Simulation summary

According to PBEsol, Mn2PdCdSb2 (space group Pm) has a calculated band gap of 0.00 eV.
At the HSE06 level, CoLaAsO (space group P4/nmm) (under 4 GPa) shows a calculated band gap of 0.00 eV. In the lab, CoLaAsO (P4/nmm) at ambient pressure shows a band gap of 0 eV (metallic, no gap).
According to HSE06@PBE, LuBi2O4Cl (space group P4/mmm) has a calculated band gap of 2.50 eV.
According to LDA, a sheet of MoSeTe has a calculated band gap of 1.36 eV.